DFT results

At the PBEsol level, PdNi5Al6 (C2/m) (+0.75% biaxial strain in the (010) plane) shows a unit cell dimension a of 8.275 Å, a lattice constant b of 5.722 Å, a lattice parameter c of 6.520 Å, a D_calc of 6.365 g/cc, a mean nearest-neighbour distance of 2.486 Å and a shortest Ni–neighbor distance in the first coordination shell of 2.478 Å.
According to PBE, CdZnSeTe (No. 160) ((0001) biaxial strain, ε = +0.8%) has a unit cell dimension a of 4.403 Å, a lattice parameter c of 21.24 Å, a D_calc of 5.368 g/cc, a mean nearest-neighbour distance of 2.585 Å, a shortest Te–neighbor distance in the first coordination shell of 2.686 Å and a longest Te–neighbour distance in the first coordination sphere of 2.847 Å.
At the PBE level, HfZr2CN2 (No. 156) (under 6 GPa) shows a unit cell dimension a of 3.242 Å, a lattice parameter c of 7.921 Å, a D_calc of 9.234 g/cc, a mean nearest-neighbour distance of 2.276 Å, a shortest N–neighbor distance in the first coordination shell of 2.267 Å and a longest N–neighbour distance in the first coordination sphere of 2.319 Å.
According to PBE, Li2CuW2O8 (P-1) (-1.5% uniaxial strain along [100]) has a unit cell dimension a of 5.015 Å, a lattice constant b of 5.490 Å, a lattice parameter c of 5.988 Å, a D_calc of 6.573 g/cc, a mean nearest-neighbour distance of 1.889 Å and a shortest Li–neighbor distance in the first coordination shell of 2.024 Å. When Li2CuW2O8 (P-1) is measured, a = 4.962, b = 5.492, c = 5.884 Å (powder XRD, on the paper's own axes).
According to r2SCAN, platinum digermanide (PtGe2) (No. 58) has a unit cell dimension a of 5.763 Å, a lattice constant b of 6.214 Å, a lattice parameter c of 2.972 Å, a D_calc of 10.62 g/cc, a mean nearest-neighbour distance of 2.506 Å and a shortest Ge–neighbor distance in the first coordination shell of 2.500 Å. When PtGe2 (Pnnm) is measured, a = 5.779, b = 6.197, c = 2.914 Å (diffraction, on the paper's own axes).
According to PBE+D3(BJ), Sn2SSe3 (P-3m1) (-1.5% biaxial strain in the (0001) plane) has a unit cell dimension a of 3.741 Å, a lattice parameter c of 24.17 Å, a D_calc of 5.739 g/cc, a mean nearest-neighbour distance of 2.671 Å, a shortest S–neighbor distance in the first coordination shell of 2.609 Å and a longest S–neighbour distance in the first coordination sphere of 2.609 Å.
At the PBEsol level, BaBi3 (Pm-3m) shows a unit cell dimension a of 5.058 Å, a D_calc of 9.807 g/cc and a mean nearest-neighbour distance of 3.577 Å.
According to PBEsol, SnPtTe4 (P2/m) has a unit cell dimension a of 5.395 Å, a lattice constant b of 4.131 Å, a lattice parameter c of 7.256 Å, a D_calc of 8.464 g/cc, a mean nearest-neighbour distance of 2.762 Å and an interaxial angle β in the conventional cell of 90.69 degrees.
According to PBE, ZrTi3O8 (No. 6) has a unit cell dimension a of 6.096 Å, a lattice constant b of 3.836 Å, a lattice parameter c of 9.248 Å, a D_calc of 2.786 g/cc, a mean nearest-neighbour distance of 1.872 Å and an interaxial angle β in the conventional cell of 90.78 degrees.
At the PBE level, CsLiH4SO5 (No. 8) ((001) biaxial strain, ε = -1.5%) shows a unit cell dimension a of 11.96 Å, a lattice constant b of 5.663 Å, a lattice parameter c of 4.843 Å, a D_calc of 2.714 g/cc, a mean nearest-neighbour distance of 1.434 Å and a shortest Li–neighbor distance in the first coordination shell of 1.946 Å. In experiments on CsLiH4SO5 (Cm), a = 11.927, b = 5.67, c = 4.828 Å (diffraction structure determination, on the paper's own axes).
At the PBE+D3(BJ) level, MoSbBr (No. 187) shows a unit cell dimension a of 3.239 Å, a lattice parameter c of 14.26 Å, a D_calc of 7.629 g/cc, a mean nearest-neighbour distance of 2.717 Å, a shortest Mo–neighbor distance in the first coordination shell of 2.651 Å and a longest Mo–neighbour distance in the first coordination sphere of 2.784 Å.
At the PBE level, Cu2InGaSe4 (No. 82) shows a unit cell dimension a of 5.772 Å, a lattice parameter c of 11.56 Å, a D_calc of 5.411 g/cc and a mean nearest-neighbour distance of 2.469 Å.
At the PBE level, Co4GaGe3 (No. 26) (under 4.5 GPa) shows a unit cell dimension a of 3.774 Å, a lattice constant b of 11.07 Å, a lattice parameter c of 4.944 Å, a D_calc of 8.412 g/cc, a mean nearest-neighbour distance of 2.377 Å and a shortest Ga–neighbor distance in the first coordination shell of 2.382 Å.
According to r2SCAN, NaAuBr2 (No. 166) (under 1 GPa) has a unit cell dimension a of 4.212 Å, a lattice parameter c of 19.09 Å, a D_calc of 6.449 g/cc, a mean nearest-neighbour distance of 2.892 Å, a shortest Na–neighbor distance in the first coordination shell of 2.935 Å and a longest Na–neighbour distance in the first coordination sphere of 2.935 Å.
According to r2SCAN, WSiGe (No. 153) (-0.75% strain applied along the [0001] axis) has a unit cell dimension a of 4.701 Å, a lattice parameter c of 6.650 Å, a D_calc of 11.14 g/cc, a mean nearest-neighbour distance of 2.593 Å, a shortest W–neighbor distance in the first coordination shell of 2.595 Å and a longest W–neighbour distance in the first coordination sphere of 2.755 Å.
According to PBE+U, ScFe2VO6 (No. 36) has a unit cell dimension a of 8.406 Å, a lattice constant b of 10.48 Å and a lattice parameter c of 5.445 Å.